Computed values

L12 LaPd3
functional: rev-vdW-DF2
cell volume per atom: 18.9 Å^3/atom
experimental value: volume 18.89 Å³/atom (diffraction)

PbGa5P4 (R3m)
functional: SevenNet-0 (machine-learned potential)
cell volume per atom: 22.7 Å^3/atom

CaPb2 (P63/mmc), (0001) plane strained biaxially by -2%
functional: PBEsol
cell volume per atom: 30.3 Å^3/atom

Cu4In3Sn (Pmm2), uniaxially strained by +2.4% along [001]
functional: r2SCAN
cell volume per atom: 17.8 Å^3/atom

CdHgAsF (P-6m2)
functional: PBE+D3(BJ)
cell volume per atom: 23.3 Å^3/atom

Zr2TaNbSi4 (P2/m), (100) plane strained biaxially by +1%
functional: r2SCAN
cell volume per atom: 18.3 Å^3/atom

LiYCrO4 (P21/c)
functional: PBE+U
cell volume per atom: 13.0 Å^3/atom

RbSr3AsSe2 (P4/mmm), -1% biaxial strain in the (001) plane
functional: PBEsol
cell volume per atom: 35.1 Å^3/atom

pyrochlore yttrium hafnate (Fd-3m)
functional: SevenNet-0 (machine-learned potential)
cell volume per atom: 13.2 Å^3/atom

Ge2BiSb3Se8 (C222)
functional: PBEsol
cell volume per atom: 25.8 Å^3/atom

HfTi2VO8 (Pmmm)
functional: PBE
cell volume per atom: 11.1 Å^3/atom

CuZnO2 (P3m1)
functional: PBEsol
cell volume per atom: 11.5 Å^3/atom

CuBiOTe (P4/nmm), (100) plane strained biaxially by -1%
functional: PET-OMat-S (machine-learned potential)
cell volume per atom: 19.7 Å^3/atom

KLiTi4O8 (F-43m)
functional: PBE
cell volume per atom: 12.1 Å^3/atom

orthorhombic calcium chloride (Pnnm), (100) plane strained biaxially by -2%
functional: PBEsol
cell volume per atom: 26.7 Å^3/atom
experimental value: unstrained CaCl2 (Pnnm): volume 28.09 Å³/atom (diffraction)

MgZn2O3 (Cc), uniaxially strained by -3% along [001]
functional: MACE-MPA-0 (machine-learned potential)
cell volume per atom: 12.2 Å^3/atom

MoReTe4 (P-6m2)
functional: rev-vdW-DF2
cell volume per atom: 25.5 Å^3/atom

Sr4Co6SeO16 (Fmm2)
functional: PBE+U
cell volume per atom: 17.2 Å^3/atom

InGaAl2O6 (R3), (0001) plane strained biaxially by +1%
functional: SevenNet-l3i5+D3(BJ) (machine-learned potential)
cell volume per atom: 10.0 Å^3/atom

ordered Ge0.75Si0.25 (P-6m2), uniaxially strained by +1% along [0001]
functional: LDA
cell volume per atom: 21.3 Å^3/atom

magnesium metavanadate (C2/m)
functional: PET-MAD-S 1.6 (machine-learned potential)
cell volume per atom: 13.2 Å^3/atom
experimental value: volume 11.28 Å³/atom (diffraction)

Bi2CdS4 (I-42d)
functional: PBE
cell volume per atom: 27.1 Å^3/atom

zirconium nitride fluoride (F-43m)
functional: SevenNet-0 (machine-learned potential)
cell volume per atom: 11.9 Å^3/atom

Sr3P4 (Fdd2)
functional: PET-OMAD-S+D3(BJ) (machine-learned potential)
cell volume per atom: 23.9 Å^3/atom
experimental value: volume 25.90 Å³/atom (diffraction)

Ir3CuAl12 (Pmm2), 10 GPa
functional: r2SCAN
cell volume per atom: 14.3 Å^3/atom

LaPd2P2 (I4/mmm), (001) plane strained biaxially by +1.2%
functional: PBEsol
cell volume per atom: 17.3 Å^3/atom

Sr2HfGeO6 (Fm-3m)
functional: revPBE
cell volume per atom: 12.9 Å^3/atom

YInSnMoS8 (I-4m2), 4.5 GPa
functional: vdW-DF2
cell volume per atom: 26.1 Å^3/atom

cubic BaSnO3 (Pm-3m)
functional: MACE-MPA-0 (machine-learned potential)
cell volume per atom: 14.6 Å^3/atom
experimental value: volume 13.87 Å³/atom (diffraction)

Ti5C2N3 (R-3m), -2% biaxial strain in the (0001) plane
functional: PBEsol
cell volume per atom: 9.3 Å^3/atom

Ti2IrPtSi4 (Pm), (100) plane strained biaxially by +1.5%
functional: LDA
cell volume per atom: 14.1 Å^3/atom

Pd2CuAl (P-6m2), 4 GPa
functional: PET-MAD-S 1.6 (machine-learned potential)
cell volume per atom: 13.7 Å^3/atom